Computed values

NbMo₂CrN₄ (P2/m), uniaxial strain ε = +1.5% along [100] by PET-OMat-S (machine-learned potential) => volume 10.0 Å³ per atom
NdS (Fm3̄m), ε_biax = -1% in the (001) plane by PET-OMat-S (machine-learned potential) => volume 23.4 Å³ per atom; vs measured: unstrained NdS (Fm-3m): volume = 23.16 Å³/atom (diffraction)
MgNi₂P (Pnma), uniaxial strain ε = -0.5% along [001] by PET-MAD-S 1.6 (machine-learned potential) => volume 12.5 Å³ per atom
Zr3O (R-3c), +0.5% uniaxial strain along [0001] by GGA-PBE => volume 18.1 Å³ per atom; vs measured: unstrained Zr3O (R-3c): volume = 17.83 Å³/atom (diffraction)
MnP-type PdSi (Pnma), under an applied pressure of 1.5 GPa by PET-OMat-S (machine-learned potential) => volume 14.9 Å³ per atom; vs measured: PdSi (Pnma) at ambient pressure: volume = 14.65 Å³/atom (diffraction)
Co4MgGe (P-6m2) by GGA-PBE => volume 12.1 Å³ per atom
CoCd₃O₄ (Pm) by MACE-MPA-0 (machine-learned potential) => volume 15.7 Å³ per atom
Ge₉Si₅ (R3m) by MACE-MPA-0 (machine-learned potential) => volume 22.2 Å³ per atom
CuTaO₃ (R3̄c) by SevenNet-l3i5+D3(BJ) (machine-learned potential) => volume 11.1 Å³ per atom
GeF₂ (Pnma) by rev-vdW-DF2 => volume 16.0 Å³ per atom; vs measured: GeF2 (P212121): volume = 16.73 Å³/atom (diffraction)
SnSi₆C₇ (R3m) by GGA-PBEsol => volume 11.1 Å³ per atom
Fe₃CoNi₈ (Pmmm) by SevenNet-l3i5 (machine-learned potential) => volume 11.0 Å³ per atom
Ge₄TeSe₃ (R3m) by GGA-PBEsol => volume 23.1 Å³ per atom
GaSb (R3̄m), under an applied pressure of 2 GPa by BLYP (remark: doubtful: it relaxed to a cell whose proportions differ from the given one's by over 8%) => volume 27.1 Å³ per atom
HfZrO4 (P-4m2), +2.4% biaxial strain in the (001) plane by GGA-PBEsol => volume 11.4 Å³ per atom
InGaN₂ (P6₃mc), under an applied pressure of 8 GPa by GGA-PBE => volume 12.4 Å³ per atom